Computed values

SevenNet-0 (machine-learned potential) gives Mg₂Cu₄SiGeS₆Se₂ (space group Cm) (at 15 GPa) a volume per atom of 16.6 Å^3/atom.
r²SCAN predicts that Ga₄Al₃N₄As₃ (space group Imm2) has a volume per atom of 15.0 Å^3/atom.
r2SCAN+D3(BJ) gives In₂Sb₂Se₃Te₃ (space group P2/m) a volume per atom of 29.0 Å^3/atom.
r²SCAN predicts that Ta₄CrW₃N₄ (space group I4mm) ((001)-plane biaxial strain: +3%) has a volume per atom of 12.6 Å^3/atom.
GGA-PBEsol gives NbZn₂Tl (space group P4/mmm) a volume per atom of 16.8 Å^3/atom.
r²SCAN predicts that Ba₄Ni (space group Fdd2) has a volume per atom of 51.8 Å^3/atom.
CHGNet 0.3.0 (machine-learned potential) predicts that Mg₄Zn₃O₇ (space group R3m) ((112̄0)-plane biaxial strain: -1.5%) has a volume per atom of 9.7 Å^3/atom.
PET-OMat-S (machine-learned potential) predicts that PbSn2HgSe4 (space group Imma) (Imma order with 62% unlike pairs) has a volume per atom of 27.6 Å^3/atom.
rev-vdW-DF2 predicts that Ta₂MoS₄Se₂ (space group P3m1) has a volume per atom of 20.3 Å^3/atom.
GGA-PBEsol gives MgZrPdAg (space group F4̄3m) a volume per atom of 17.7 Å^3/atom.
LDA gives A15 V₃Al a volume per atom of 13.1 Å^3/atom.
r²SCAN gives Co₈Fe₄AlSi₃ (space group Pm3̄m) a volume per atom of 11.1 Å^3/atom.
PET-OMAD-S (machine-learned potential) predicts that Ag₂Pb₃ (space group P6₃/mmc) has a volume per atom of 26.2 Å^3/atom.
r²SCAN predicts that NaLiZnTe₂ (space group P3m1) has a volume per atom of 26.2 Å^3/atom.
MACE-MPA-0 (machine-learned potential) predicts that CsInZnSe₂ (space group Cmme) has a volume per atom of 36.7 Å^3/atom.
EAM (force field) gives Al₂Mo₅ (space group R3̄m) a volume per atom of 16.2 Å^3/atom.
GGA-PBEsol predicts that HfAu₈ (space group I4/mmm) has a volume per atom of 17.3 Å^3/atom.
r²SCAN predicts that ZnCdHg₃S₂Te₃ (space group Pm) has a volume per atom of 30.0 Å^3/atom.
vdW-DF2 gives V₂Ir₃Zn (space group P4/mmm) a volume per atom of 15.1 Å^3/atom.
Experiment gives C6Al2Cl10N2S4 (P-1) at ambient pressure a volume of 22.63 Å³/atom (293 K, diffraction). HSE06+D3 gives C₆Al₂Cl₁₀N₂S₄ (space group P1̄) (at 0.5 GPa) a volume per atom of 21.9 Å^3/atom.
r²SCAN gives Ca₂LaInSi (space group I4mm) ((001)-plane biaxial strain: -1.5%) a volume per atom of 29.0 Å^3/atom.
PET-OMat-S (machine-learned potential) gives TiNb4Mo5 (space group P4/mmm) a volume per atom of 16.7 Å^3/atom.
OFR2 gives Hf₆CoGa₂ (space group P6̄2m) a volume per atom of 18.6 Å^3/atom.
MACE-MPA-0 (machine-learned potential) gives FePdNi (space group P-6m2) a volume per atom of 13.1 Å^3/atom.